| Formula | Space group | Case | Method | Remark | Calculated band gap [eV] | measured |
|---|---|---|---|---|---|---|
| Pb2SeTe | #166 | - | r2SCAN | - | 0.89 | PbSe0.5Te0.5 (alloy, Fm-3m): band gap 0.3 eV (300 K, optical gap) |
| 4H-SiC | - | initial structure: P63mc | HSE06 | - | 3.16 | band gap 3.26 eV (4H, 300 K) |
| Sn4S5Se3 | Cm | Cm order with 50% unlike pairs | PBEsol0 | - | 2.15 | SnS1.25Se0.75 (alloy, P-3m1): optical gap 1.71 eV (300 K, piezoreflectance) |
| MoWS4 | #187 | 2 GPa | GW (G0W0@PBE) | - | 1.13 | MoWS4 (alloy, P63/mmc) at ambient pressure: band gap 1.4 eV (photoluminescence at ambient conditions) |
| Zr3HfO8 | #111 | +2% (001) biaxial strain | HSE06@PBE | - | 5.76 | - |
| MoFeGa | I4mm | +3.6% uniaxial strain along [001], other dimensions held | r2SCAN | doubtful | 0.00 | - |
| TiHfO4 | #12 | uniaxial strain ∥ [010]: +1.5% | PBEsol | - | 2.68 | TiHfO4 (orthorhombic, Pbcn): optical gap 3.42 eV (film, as deposited, indirect allowed transition, XPS Hf:Ti 0.48:0.52, optical absorption) |
| HfZrO4 | #115 | +2% biaxial strain in (001), no Poisson relaxation | PBE | - | 3.92 | - |
| CdZn5O6 | P3m1 | on the lattice of MgZn5O6 | HSEsol | - | 1.61 | - |
| AlInN2 | #141 | - | HSE06@PBE | - | 2.39 | Al0.5In0.5N (alloy, wurtzite, P63mc): optical gap 2.56 eV (film, sputtered on sapphire, degenerate n-type 10^20-10^21 cm-3, Burstein-Moss shifted) |
| GaAlB3N5 | R3m | -0.75% biaxial strain in the (11-20) plane | PBEsol | - | 2.23 | - |
| K2PtCl6-type Rb2TeCl6 | - | - | LDA | - | 2.39 | optical gap 2.38 eV (300 K, diffuse reflectance) |